PET-OMat-S (machine-learned potential) gives GaInP2 (space group P3m1) a volume of 23.6 Å³ per atom. In the lab, unstrained EuZnSi (P63/mmc) shows a volume of 23.02 Å³/atom (diffraction). DFT (PBEsol) predicts that EuZnSi (space group Immm) (+1.6% biaxial strain in the (100) plane) has a volume of 21.1 Å³ per atom.